Calculated properties

intermetallic VCu2Au3 (P4/mmm) by r²SCAN => average volume per atom 15.1 Å^3/atom
Pb2(IO3)(PO4) (P2_1/c) by r²SCAN => average QTAIM charge of Pb 1.53 e, average QTAIM charge of P 3.85 e, average QTAIM charge of I 2.67 e, average QTAIM charge of O -1.37 e
zirconium tantalum aluminum carbide ZrTaAlC (P-6m2) by r²SCAN => plasma frequency 3.43 eV, r.m.s. Fermi speed 4.00 ×10⁵ m/s, product of resistivity and mean free path 18.9 ×10⁻¹⁶ Ω m², smallest intraband plasma frequency 2.91 eV, maximum plasma energy ħω_p 3.66 eV, ρλ along the most favorable axis 18.0 ×10⁻¹⁶ Ω m²
2H-vanadium(IV) selenide (P6_3/mmc) by r²SCAN+rVV10 => Pugh's ratio B/G 1.72, P-wave velocity VP 3.65 km/s, shear wave velocity 2.09 km/s, vm 2.32 km/s, θ_Debye 252 K, minimal lattice thermal conductivity (k_min) 0.58 W m-1 K-1 [experiment: VSe2 (1T, charge density wave state, P-3m1): Debye temperature 213 K (calorimetric, relaxation calorimetry)]